We ran DFT-PBEsol on Zr2N2S (I4/mmm) (remark: without LO-TO splitting) and found that its top optical phonon is 625 cm-1. When chalcopyrite ZnSiSb2 is calculated with DFT-PBEsol (remark: without LO-TO splitting), the top optical phonon is 337 cm-1. When the V-Cr compound VCr2 (I4/mmm, #139) is calculated with DFT-HSE06 (remark: without LO-TO splitting), the top optical phonon is 400 cm-1. When the lutetium indium fluoride LuInF4 (C2/c, #15) is calculated with DFT-PBEsol (remark: without LO-TO splitting), the top optical phonon is 544 cm-1. We ran DFT-PBEsol on SiGe13 (I-4m2, #119) (remark: without LO-TO splitting) and found that its top optical phonon is 387 cm-1. We ran WC on HgAg2SiS2Se2 (Fmm2, #42) (remark: without LO-TO splitting) and found that its top optical phonon is 466 cm-1. In experiments on Se (chain-structured selenium, P3121), the highest zone-centre phonon is 236 cm⁻¹ (powder, Raman spectroscopy). We ran HSE06+D3 on rhombohedral Se (R-3, #148) (remark: without LO-TO splitting) and found that its top optical phonon is 266 cm-1. We ran DFT-PBEsol on the magnesium zinc oxide Mg2ZnO3 (Cmcm, #63) (remark: without LO-TO splitting) and found that its top optical phonon is 541 cm-1. When the lead magnesium selenide Pb3MgSe4 (P4/mmm, #123) is calculated with DFT-r2SCAN (remark: without LO-TO splitting), the top optical phonon is 224 cm-1. When the vanadium aluminum oxide VAlO3 (R-3, #148) is calculated with DFT-r2SCAN (remark: without LO-TO splitting), the top optical phonon is 737 cm-1. We ran HSE12s on the Sr-Ca-Al compound SrCa2Al (P4/mmm, #123) (remark: without LO-TO splitting) and found that its top optical phonon is 200 cm-1. We ran DFT-HSE06 on SnGeSi (P3m1, #156) (under biaxial strain of +1% in the (0001) plane) (remark: without LO-TO splitting) and found that its top optical phonon is 461 cm-1. We ran PET-OMat-S (machine-learned potential) on L12 Pt3Ti (Pm-3m, #221) (uniaxial strain ∥ [111]: -2%) (remark: without LO-TO splitting) and found that its top optical phonon is 179 cm-1. In the lab, unstrained SrCuO2 (Cmcm) shows a highest zone-centre phonon of 580 cm⁻¹ (single crystal, polarized far-infrared reflectivity fit). We ran PBEsol+D4 on the strontium copper oxide SrCuO2 (P4/mmm, #123) (fixed CaCuO2 cell) (remark: without LO-TO splitting) and found that its top optical phonon is 591 cm-1. When ordered CdS0.6Se0.2Te0.2 (R3m, #160) is calculated with PET-OMat-S (machine-learned potential) (remark: without LO-TO splitting), the top optical phonon is 272 cm-1. We ran DFT-PBEsol on CdHg2SSe2 (Cmc21) (remark: without LO-TO splitting) and found that its top optical phonon is 271 cm-1.